cubic CsKNaAlH6 in F-43m, no. 216 | DFT (LDA) | ΔHf -0.31 eV per atom
trigonal SnSSe in P3m1, no. 156 | PBE+D3(BJ) | ΔHf -0.43 eV per atom
orthorhombic FeCo2NiB2 in Fmm2, no. 42 | optB86b-vdW (remark: doubtful: it includes the strain energy of another functional's geometry) | ΔHf -0.25 eV per atom
Sc2AsPO8 in I-4m2 | rSCAN (remark: doubtful: it includes the strain energy of another functional's geometry) | ΔHf -2.79 eV per atom
monoclinic ordered BiSbSe1.5TeS0.5 in Cm, no. 8 | PET-MAD-S 1.6+D3(BJ) (machine-learned potential) | ΔHf -0.29 eV per atom
trigonal SnSi5C6 in P3m1, no. 156 | r2SCAN+D3(BJ) (remark: doubtful: it includes the strain energy of another functional's geometry) | ΔHf -0.07 eV per atom
orthorhombic TaW2MoP4 in Pmm2, no. 25 | PET-MAD-S 1.6 (machine-learned potential) | ΔHf -0.61 eV per atom
Pt2Si in I4/mmm | DFT-PBE | ΔHf -0.69 eV per atom [measured: formation enthalpy = -190 kJ/mol (298.15 K, calorimetry)]
tetragonal ordered Pt2Si0.25Ge0.75 in I4/mmm, no. 139 | DFT-PBEsol | ΔHf -0.49 eV per atom
MoReS4 in C2/m, sheet, 1 layer | PET-MAD-S 1.6 (machine-learned potential) (remark: doubtful: it includes the strain energy of another functional's geometry) | ΔHf -0.68 eV per atom
PbGeSe2 in P21/m | DFT (LDA) | ΔHf -0.33 eV per atom
ScNbO4 in Pc | DFT-PBEsol | ΔHf -3.19 eV per atom